{"compound": "tetragonal CsLi3Hg2S4", "space_group": "#119", "method": "HSE06", "theoretical smallest valence-to-conduction band separation at the same k-point [eV]": 2.28}
{"compound": "trigonal Rb3Mg4Sb5O18", "space_group": "#150", "method": "r2SCAN+rVV10", "theoretical smallest valence-to-conduction band separation at the same k-point [eV]": 3.28}
{"compound": "monoclinic LiBiO2", "space_group": "#15", "method": "HSE06", "theoretical smallest valence-to-conduction band separation at the same k-point [eV]": 2.59}
{"compound": "orthorhombic Ba2BeO3", "space_group": "#36", "method": "HSE06", "theoretical smallest valence-to-conduction band separation at the same k-point [eV]": 3.62}
{"compound": "cubic ZrOsTe", "space_group": "#216", "method": "HSE06", "theoretical smallest valence-to-conduction band separation at the same k-point [eV]": 0.98}
{"compound": "cubic perovskite potassium trifluoroberyllate", "method": "HSE06", "theoretical smallest valence-to-conduction band separation at the same k-point [eV]": 10.65, "mass density [g/cc]": 3.46, "energy above the lowest-energy combination of other phases [meV per atom]": 350}
{"compound": "TlS", "space_group": "P63/mmc", "method": "HSE06", "theoretical smallest valence-to-conduction band separation at the same k-point [eV]": 1.73, "measured": "TlS (TlS II, α-NaFeO2 type, R-3m): optical gap 1.0 eV (298 K, metastable high-pressure phase, measured at ambient pressure; approximate, ±0.1 eV, optical absorption)"}
{"compound": "trigonal Ne2MoS2", "space_group": "#164", "method": "HSE06", "theoretical smallest valence-to-conduction band separation at the same k-point [eV]": 2.12}
{"compound": "monoclinic Sr2LuTaO6", "space_group": "#12", "method": "HSE06", "theoretical smallest valence-to-conduction band separation at the same k-point [eV]": 5.43, "mass density [g/cc]": 7.54, "energy above the lowest-energy combination of other phases [meV per atom]": 6}
{"compound": "trigonal selenium (Se)", "space_group": "#164", "method": "HSE06", "theoretical smallest valence-to-conduction band separation at the same k-point [eV]": 0.75, "measured": "Se (P3221): smallest direct gap 1.95 eV (at an unstated temperature)"}
{"compound": "K2InBi", "space_group": "I41cd", "method": "r²SCAN", "theoretical smallest valence-to-conduction band separation at the same k-point [eV]": 0.65}
{"compound": "tetragonal LiAlGeO4", "space_group": "#82", "method": "r²SCAN", "theoretical smallest valence-to-conduction band separation at the same k-point [eV]": 5.12}
{"compound": "tetragonal Mg4Sb2S", "space_group": "#119", "method": "HSE06", "theoretical smallest valence-to-conduction band separation at the same k-point [eV]": 1.89}
{"compound": "cubic perovskite potassium metavanadate", "method": "PBE", "theoretical smallest valence-to-conduction band separation at the same k-point [eV]": 0.60, "measured": "KVO3 (Pbcm): band gap 3.1 eV (powder, 295 K, diffuse reflectance)"}
{"compound": "YMn6AlO9", "space_group": "Cm", "method": "r2SCAN+U", "theoretical smallest valence-to-conduction band separation at the same k-point [eV]": 1.49}
{"compound": "monoclinic tripotassium vanadate (K3VO4)", "space_group": "#11", "method": "HSE06", "theoretical smallest valence-to-conduction band separation at the same k-point [eV]": 5.65}